Computed values

Calculations on Ni₆PtFe in Fm3̄m, #225 (-1% biaxial strain in the (111) plane) with DFT-PBE yield a volume of 11.6 Å3/atom.
With DFT-PBEsol, we obtain for WHfO₄ in Cmmm, #65 a volume of 11.8 Å3/atom.
With DFT-PBEsol, we obtain for CrKO₂ in C2/m, #12 a volume of 11.7 Å3/atom. In experiments on CrKO2 (R-3m), the volume is 11.97 Å³/atom (diffraction).
Calculations on TaBiPb₂S₆ in C2/m, #12 with DFT-PBE yield a volume of 25.5 Å3/atom.
Calculations on GeSi₃C in Cm, #8 (+1% biaxial strain in the (001) plane) with PET-OMat-S (machine-learned potential) yield a volume of 16.7 Å3/atom.
With DFT-PBEsol, we obtain for BAlN2 in P3m1 a volume of 8.2 Å3/atom.
Calculations on Bi2FeNiO6 in R3 with SevenNet-l3i5 (machine-learned potential) yield a volume of 12.8 Å3/atom.
With DFT-PBE, we obtain for VHI in P6₃/mmc, #194 (at 4 GPa) a volume of 21.7 Å3/atom.
With PBE+D3(BJ), we obtain for MoTaS₄ in P3̄m1, #164 a volume of 18.1 Å3/atom.
Calculations on Ni2GeSi in P21 with DFT-PBEsol yield a volume of 11.9 Å3/atom.
With MACE-MPA-0 (machine-learned potential), we obtain for ScInO₃ in P3m1, #156 a volume of 12.2 Å3/atom.
With DFT-PBEsol, we obtain for W₃Nb in Cmmm, #65 a volume of 16.0 Å3/atom.
With PET-OMat-S (machine-learned potential), we obtain for Fe₂RuBiO₆ in R3, #146 a volume of 12.0 Å3/atom.
Calculations on cubic perovskite NiKF₃ in Pm3̄m, #221 (-1.5% biaxial strain in the (001) plane) with DFT-r2SCAN yield a volume of 12.5 Å3/atom.
With rigid-ion Morse (force field), we obtain for SnSiO4 in R-3m (at 4 GPa) a volume of 21.7 Å3/atom.
With PET-MAD-S 1.6 (machine-learned potential), we obtain for ordered Ge₀.₇₅Si₀.₂₅O₂ in C2, #5 (+1% biaxial strain in the (001) plane) a volume of 14.8 Å3/atom.
Calculations on Co₆MgP₄ in P6̄m2, #187 (-1% uniaxial strain along [0001]) with DFT-PBEsol yield a volume of 11.0 Å3/atom. Experimentally, unstrained Co6MgP4 (P-6m2) has a volume of 11.62 Å³/atom (diffraction).
With PET-OMAD-S (machine-learned potential), we obtain for CaZrIr6Si4 in P6/mmm (at 3 GPa) a volume of 15.5 Å3/atom.
With MACE-MPA-0 (machine-learned potential), we obtain for Sr2MgB2O6 in C2/m (-1.5% biaxial strain in the (010) plane) a volume of 11.5 Å3/atom. In the lab, unstrained Sr2MgB2O6 (C2/m) shows a volume of 11.35 Å³/atom (113 K, diffraction).
Calculations on ScY in P6̄m2, #187 (-2.4% biaxial strain in the (0001) plane) with DFT-PBE yield a volume of 27.8 Å3/atom.
Calculations on Al₂CuCo in R3m, #160 with MACE-MPA-0 (machine-learned potential) yield a volume of 13.3 Å3/atom.
Calculations on GeSi11 in Cm (-0.8% biaxial strain in the (001) plane) with DFT (LDA) yield a volume of 19.5 Å3/atom.
Calculations on NbMoN2 in P-3m1 with DFT-PBE yield a volume of 10.5 Å3/atom.
Calculations on c-ZrO₂ (at 10 GPa) with rigid-ion Morse (force field) yield a volume of 10.7 Å3/atom. As measured, ZrO2 (Fm-3m) at ambient pressure has a volume of 11.34 Å³/atom (diffraction).
Calculations on AlCu₂Ag in R3̄m, #166 (at 4.5 GPa) with DFT (LDA) yield a volume of 12.8 Å3/atom.
With PET-MAD-S 1.6 (machine-learned potential), we obtain for inverse spinel SnMg₂O₄ in Imma, #74 a volume of 11.5 Å3/atom.
Calculations on TiMo in Cmmm with EAM (force field) (remark: doubtful: it relaxed to a cell whose proportions differ from the given one's by over 8%) yield a volume of 16.5 Å3/atom.
With DFT-PBE, we obtain for CrSmSr₂Te₅ in Cmc2₁, #36 a volume of 34.1 Å3/atom.
With PET-OMat-S (machine-learned potential), we obtain for Fe₂Co₄GePb in P4/mmm, #123 a volume of 12.9 Å3/atom.
With DFT-PBE, we obtain for B2 MgAg in Pm-3m (+1.5% uniaxial strain along [110]) a volume of 18.6 Å3/atom. Measurements on unstrained MgAg (Pm-3m) find a volume of 18.00 Å³/atom (diffraction).
With PET-OMat-S (machine-learned potential), we obtain for rhombohedral TiBaO₃ in R3m, #160 a volume of 13.6 Å3/atom. Measurements on it find a volume of 12.83 Å³/atom (diffraction).
With DFT-PBE, we obtain for Fe4Hf4Ge7 in I4/mmm a volume of 15.3 Å3/atom.